Compound & Space group & Functional & Remark & Result & experiment \\
\hline
Rb2B9C2N7 & Cmcm & r2SCAN & - & calculated least direct gap 1.45 eV & - \\
cesium lanthanum beryllium nitride (CsLaBe₄N₄) & P4/mbm & HSE06 & - & calculated band gap 1.83 eV & - \\
potassium cadmium phosphide (KCd₄P₃) & R3̄m & r²SCAN+rVV10 & - & volume 24.1 Å³ per atom & volume 24.20 Å³/atom (200 K, diffraction) \\
Li4TlSbO6 & C2/m & HSE06 & - & calculated band gap 2.86 eV & - \\
rock-salt CaO & Fm-3m & PBE0 & - & volume 13.8 Å³ per atom & volume 13.97 Å³/atom (293 K, diffraction) \\
calcium gallium protactinium oxide (Ca₂GaPaO₆) & P2₁/c & r2SCAN & - & shear modulus 64 GPa; Young's modulus 168 GPa & - \\
Cd-doped Al₁₂Ga₂₄N₃₆ & - & HSE06 momentum matrix elements and transition energies & - & radiative electron capture coefficient 0.771 10⁻¹³ cm³/s & - \\
ThOs₂SiC & Cmcm & r2SCAN & - & energy of formation -0.58 eV per atom & - \\
KLaSiS₄ & P2₁ & HSE06 & - & calculated band gap 3.62 eV & - \\
Ca₄SiN₄ & P2₁/c & r2SCAN & - & volume 14.8 Å³ per atom & volume 15.05 Å³/atom (293 K, diffraction) \\
intermetallic ScMg₂ & P3̄m1 & r2SCAN & the magnetic order is undecided & largest atomic moment 0.34 μB; magnetisation 0.09 T; size of the spin polarisation at Fermi level 10 %; lead of parallel spins over the best other order 2 meV per magnetic atom & - \\
half-Heusler LiCdAs & F4̄3m & r²SCAN+rVV10 & - & net moment 0.00 μB per atom & - \\